Simulation summary

SrAuIn$_{3}$(110) slab (I4mm) | r2SCAN | WF 3.62 eV
Ti$_{3}$Pd$_{4}$(114) slab (I4/mmm) | r2SCAN | WF 4.18 eV
ordered Ta$_{0.75}$Nb$_{0.25}$(331) slab (Fm-3m) | r2SCAN+rVV10 | WF 4.38 eV
A15 V$_{3}$Si(111) slab | PBEsol | WF 4.05 eV [observed: V3Si (A15 (beta-tungsten structure), Pm-3n): work function = 4.4 eV ((001) face, previous measurement quoted)]
Ca$_{4}$Hg$_{3}$Bi(314) slab (I4/mmm) | r2SCAN | WF 3.07 eV
Hf$_{3}$MoZn$_{2}$(10-14) slab (P-3m1) | r2SCAN | WF 3.81 eV
B20 OsSi(110) slab | r2SCAN | WF 5.34 eV
Al$_{8}$GeO$_{14}$(110) slab (Pmc2$_{1}$) | r2SCAN | WF 6.98 eV
BaAu$_{2}$Sn$_{2}$(112) slab (P4/nmm) | r2SCAN | WF 3.69 eV
K$_{3}$In$_{3}$Bi$_{2}$(110) slab (Cmcm) | r2SCAN | WF 3.08 eV
Mo$_{3}$Al$_{2}$Si$_{4}$(20-1) slab (C2) | r2SCAN | WF 4.50 eV
SiS(100) slab (Pnma) | r2SCAN+rVV10 | WF 4.10 eV
HfSi(001) slab (Cmcm) | r2SCAN | WF 3.66 eV
Sr$_{3}$Mg$_{7}$Ga$_{4}$(20-3) slab (C2/m) | r2SCAN | WF 2.89 eV
Y$_{4}$ZnS$_{2}$(130) slab (Cmcm) | r2SCAN | WF 3.11 eV
Ta6Ni7 (R-3m), (01-12) surface | r2SCAN+rVV10 | WF 4.44 eV